Simulation summary

Hf$_{2}$GeSiO$_{8}$ (space group Cmm2), lattice fixed to that of Hf$_{2}$SnSiO$_{8}$; HSE06 hybrid DFT; calculated band gap: 4.21 eV
AgPb$_{2}$Br$_{5}$ (space group C2/c), at 2 GPa; r²SCAN+rVV10; calculated band gap: 2.27 eV
Ta4Pt (space group R-3m); MS1; calculated band gap: 0.00 eV
Hg2PtCu3 (space group P-3m1); r2SCAN meta-GGA; calculated band gap: 0.00 eV
AgCoIn2Bi2 (space group F222); HSE06 hybrid DFT (remark: doubtful: it relaxed to a cell whose proportions differ from the given one's by over 8%); calculated band gap: 0.00 eV
Pb$_{3}$Si$_{4}$Ge (space group Pm); HSE06 hybrid DFT; calculated band gap: 0.00 eV
KAuICl (space group Cm); HSE06 hybrid DFT; calculated band gap: 4.23 eV
MnP-type nickel monogermanide, uniaxial strain ∥ [001]: -2%; HSEsol; calculated band gap: 0.00 eV
beta-strontium carbodiimide; r²SCAN0; calculated band gap: 5.24 eV
In$_{4}$GaAsSb$_{4}$ (space group R3m), at 6 GPa; BLYP; calculated band gap: 0.00 eV
ThO2 (space group Fm-3m), -2.25% uniaxial strain along [111], other dimensions held; HSE06 hybrid DFT; calculated band gap: 6.17 eV [lab value: unstrained ThO2 (Fm-3m): band gap 5.75 eV]
Pb$_{6}$SSe$_{3}$Te$_{2}$ (space group C2/m); r2SCAN meta-GGA; calculated band gap: 0.69 eV
Ir$_{3}$PtSn$_{8}$ (space group Pm$\bar{3}$m); MS1; calculated band gap: 0.00 eV
InGaAs2 (space group P3m1); HSE06 hybrid DFT; calculated band gap: 0.50 eV [lab value: Ga0.5In0.5As (alloy, F-43m): band gap 0.75 eV]
Cu2CoCrO4 (space group C2/m), -2.4% biaxial strain in the (001) plane; HSE06 hybrid DFT; calculated band gap: 2.72 eV
AuC$_{2}$N$_{3}$ (space group Cmcm), under biaxial strain of -2.4% in the (001) plane; rVV10; calculated band gap: 1.90 eV
Hg$_{3}$As$_{2}$I$_{2}$ (space group C2/m), at 3 GPa; HSE06+D3(BJ); calculated band gap: 0.23 eV
InAl$_{4}$As$_{4}$Sb (space group R3m); r²SCANh; calculated band gap: 1.55 eV
CoAsO$_{4}$ (space group C2/m), at 4 GPa; GW (G0W0 from r²SCAN); calculated band gap: 3.09 eV
CsVN$_{2}$ (space group Fd$\bar{3}$m); HSE06 hybrid DFT; calculated band gap: 1.30 eV
Ge$_{4}$SnC$_{3}$ (space group P3m1); HISS+SOC; calculated band gap: 0.00 eV
Na2LaScSeS3 (space group Pm); PBE0; calculated band gap: 3.55 eV
Ta$_{4}$GaSi (space group I422); HSE06 hybrid DFT; calculated band gap: 0.00 eV
PtN$_{2}$O$_{2}$ (space group R$\bar{3}$m), under biaxial strain of +3% in the (0001) plane; PBEsol0; calculated band gap: 3.65 eV
PbGeTe$_{3}$ (space group P$\bar{3}$1m); LAK; calculated band gap: 0.00 eV
NaScRuH$_{6}$ (space group F$\bar{4}$3m); GW (G0W0 from r²SCAN); calculated band gap: 3.77 eV
Au$_{2}$Ag$_{3}$ (space group Immm); r2SCAN meta-GGA; calculated band gap: 0.00 eV
caesium tetrafluoroaluminate (space group P4/mmm); optB88-vdW; calculated band gap: 7.20 eV
Heusler TiCo$_{2}$Ga, under biaxial strain of +4.5% in the (001) plane; DFT (PBEsol); calculated band gap: 0.00 eV
In2CuGa3O6 (space group C2/m); HSE12s; calculated band gap: 0.00 eV
B20 RuGe, uniaxial strain ∥ [001]: -3%; r²SCAN0 (remark: doubtful); calculated band gap: 1.19 eV [lab value: unstrained RuGe (B20 cubic, P213): band gap 0.15 eV (ceramic, electrical resistivity)]
iron monogermanide (space group Pm$\bar{3}$m); PBEsol+SOC; calculated band gap: 0.00 eV [lab value: FeGe (hexagonal kagome (CoSn type), P6/mmm): band gap 0 eV (metallic, no gap)]